{"compound": "AgAuSe", "space_group": "P63/mmc", "method": "PET-MAD-S 1.6 (machine-learned potential)", "remark": "doubtful: it relaxed to a cell whose proportions differ from the given one's by over 8%", "lowest optical phonon at the zone centre (negative if imaginary) [cm⁻¹]": -46.18}
{"compound": "ordered Ga0.75In0.25Sb", "space_group": "No. 160", "method": "MACE-MPA-0 (machine-learned potential)", "lowest optical phonon at the zone centre (negative if imaginary) [cm⁻¹]": 33.91}
{"compound": "Cd2SSe", "space_group": "P3m1", "system": "+1% uniaxial strain along [0001]", "method": "LDA", "lowest optical phonon at the zone centre (negative if imaginary) [cm⁻¹]": 39.48}
{"compound": "Ba2ZrPbO6", "space_group": "P4/mmm", "method": "SevenNet-0 (machine-learned potential)", "lowest optical phonon at the zone centre (negative if imaginary) [cm⁻¹]": 64.12}
{"compound": "2H-carborundum", "space_group": "No. 186", "method": "GFN1-xTB (tight binding)", "lowest optical phonon at the zone centre (negative if imaginary) [cm⁻¹]": 232.7}
{"compound": "HfNb3O8", "space_group": "No. 166", "method": "MACE-MPA-0 (machine-learned potential)", "lowest optical phonon at the zone centre (negative if imaginary) [cm⁻¹]": 69.02}
{"compound": "ordered Ga0.5Al0.5N", "space_group": "No. 156", "system": "(0001) biaxial strain, ε = -1%", "lab value": "Ga0.5Al0.5N (alloy, P63mc): electronic permittivity = 4.4 (film, in the basal plane, infrared ellipsometry)", "method": "PBE", "lowest optical phonon at the zone centre (negative if imaginary) [cm⁻¹]": 115.0, "mean electronic relative permittivity": 5.155, "long-wavelength refractive index (mean over directions)": 2.270, "birefringence (extraordinary less ordinary index)": 0.051}
{"compound": "2H-elemental silicon", "method": "PBEsol", "lowest optical phonon at the zone centre (negative if imaginary) [cm⁻¹]": 94.08}